Simulation summary

Calculations on Ru3Co in Immm, orthorhombic with MACE-MPA-0 (machine-learned potential) yield a cell volume per atom of 13.4 Å^3/atom.
Calculations on TaV2 in Cmmm, orthorhombic (+1.6% uniaxial strain parallel to [100]) with PET-OMat-S (machine-learned potential) yield a cell volume per atom of 15.2 Å^3/atom. In experiments on unstrained TaV2 (Fd-3m), the volume is 15.29 Å³/atom (diffraction).
Calculations on CaVO2H in P4/mmm with HSE06 yield a cell volume per atom of 10.6 Å^3/atom.
Calculations on Fe3PtNi4 in C2/m (-4.5% biaxial strain in the (010) plane) with PBEsol yield a cell volume per atom of 11.0 Å^3/atom.
Calculations on TiAu2Zn in P4/mmm, tetragonal with SevenNet-l3i5 (machine-learned potential) yield a cell volume per atom of 16.7 Å^3/atom.
With PBEsol, we obtain for Mg4Sn3S7 in Imm2, orthorhombic a cell volume per atom of 20.4 Å^3/atom.
With PBEsol, we obtain for Mg2CrTaN4 in P2/m, monoclinic (-0.75% uniaxial strain parallel to [100]) a cell volume per atom of 9.8 Å^3/atom.
Calculations on Pd5Sn in Pmmn with OFR2 yield a cell volume per atom of 15.3 Å^3/atom.
With r²SCAN, we obtain for Cu5SnSi in P4/mmm, tetragonal a cell volume per atom of 13.9 Å^3/atom.
With HSE06, we obtain for TiNi6Si in P4/mmm a cell volume per atom of 10.8 Å^3/atom.
With r²SCAN, we obtain for In3Ga4P3Sb4 in R3m (+0.75% uniaxial strain along [0001]) a cell volume per atom of 27.7 Å^3/atom.
Calculations on LiFeI4 in P2/m, monoclinic (spin-paired calculation) with r2SCAN+rVV10 yield a cell volume per atom of 29.9 Å^3/atom.
Calculations on Ti4SnS6Se4 in P3m1 (at 0.5 GPa) with rev-vdW-DF2 yield a cell volume per atom of 20.6 Å^3/atom.
With optPBE-vdW, we obtain for ordered Hf0.5Zr0.5Se0.5Te2.5 in Pm, monoclinic a cell volume per atom of 29.6 Å^3/atom.
With HSE06, we obtain for LaSi3 in Pm-3m, cubic a cell volume per atom of 19.7 Å^3/atom.
Calculations on TiNiCl6 in P-31m, trigonal with rev-vdW-DF2 yield a cell volume per atom of 22.9 Å^3/atom.
With HSE06, we obtain for BiGaSO6 in P312, trigonal a cell volume per atom of 11.2 Å^3/atom.
Calculations on Mo5Ir3Ni2 in Cm (at 10 GPa) with HSE06 yield a cell volume per atom of 13.5 Å^3/atom.
Calculations on Sc2GeSe in Fmmm, orthorhombic with SevenNet-l3i5 (machine-learned potential) yield a cell volume per atom of 21.0 Å^3/atom.
With r²SCAN, we obtain for Ni2Cu7Sn3 in P3m1 (at 20 GPa) a cell volume per atom of 12.3 Å^3/atom.
With PET-MAD-S 1.6 (machine-learned potential), we obtain for Ba2TlSbO6 in P4/mmm, tetragonal (67% unlike-species pairs, P4/mmm ordering) a cell volume per atom of 15.1 Å^3/atom.
With WC, we obtain for TlICl6 in R-3m, rhombohedral a cell volume per atom of 31.4 Å^3/atom.
With r2SCAN+D3(BJ), we obtain for C3H12GaN in R3m, rhombohedral (pressure: 8 GPa) a cell volume per atom of 6.7 Å^3/atom. Measurements on C3H12GaN (R3m) at ambient pressure find a volume of 9.78 Å³/atom (150 K, diffraction).
With r²SCAN, we obtain for Sr3BiO6 in R-3, rhombohedral a cell volume per atom of 16.5 Å^3/atom.
Calculations on SnMg2S3 in P3m1, trigonal with r²SCAN yield a cell volume per atom of 25.7 Å^3/atom.
With PBEsol, we obtain for Fe7GaN2 in P4/mmm, tetragonal a cell volume per atom of 10.1 Å^3/atom.
With r²SCAN, we obtain for HgMgSeTe in Pmn21 a cell volume per atom of 30.8 Å^3/atom.
With PBEsol, we obtain for BeAg2SnS4 in I-42m, tetragonal a cell volume per atom of 20.5 Å^3/atom.
With PBEsol, we obtain for Cu6AlGaPtO8 in F-43m, cubic a cell volume per atom of 12.2 Å^3/atom.
With HSE06+D3, we obtain for C11H24Cl6Ga2Te2 in P-1, triclinic a cell volume per atom of 13.4 Å^3/atom.
With r2SCAN+D3(BJ), we obtain for C8H7NO2 in P21, monoclinic (pressure: 0.5 GPa) a cell volume per atom of 8.9 Å^3/atom. Measurements on C8H7NO2 (P21) at ambient pressure find a volume of 9.86 Å³/atom (110 K, diffraction).
With PBEsol, we obtain for Rh8Co in I4/mmm (at 4 GPa) a cell volume per atom of 13.1 Å^3/atom.